Calculated properties

Within DFT (PBEsol), Na3SbS4 (I-43m) is found to have a volume of 22.5 Å^3/atom. Experimentally, Na3SbS4 (P-421c) has a volume of 23.39 Å³/atom (diffraction).